Task: estimate the MS1 result for TiSi2-type RuAl$_{2}$.
Answer: E$_{f}$ -0.75 eV/atom

Task: estimate the PET-MAD-S 1.6 (machine-learned potential) result for CuIn3P2Te2 (space group P-4m2).
Answer: E$_{f}$ -0.36 eV/atom

Q: What does HSE06 give for Ni$_{3}$PdSi$_{8}$ (space group Pm-3m, #221)?
A: The E$_{f}$ is -0.30 eV/atom.

Task: estimate the r2SCAN result for CaLaRhNi (space group Amm2, #38).
Answer: E$_{f}$ -0.40 eV/atom

Q: What does LDA give for K$_{2}$SrCd$_{2}$S$_{4}$ (space group C2/m, #12) (remark: doubtful: it includes the strain energy of another functional's geometry)?
A: The E$_{f}$ is -1.23 eV/atom.

When PdAu3 (alloy, Fm-3m) is measured, the formation enthalpy is -32 kJ/mol (298 K, direct reaction calorimetry).
Q: What does PBEsol give for L12 PdAu3 (space group Pm-3m)?
A: The E$_{f}$ is -0.07 eV/atom.

Task: estimate the r2SCAN result for VRh (space group Cmcm, #63).
Answer: E$_{f}$ -0.44 eV/atom

Task: estimate the PBEsol result for ordered PbS$_{0.2}$Te$_{0.8}$ (space group C2/m, #12).
Answer: E$_{f}$ -0.40 eV/atom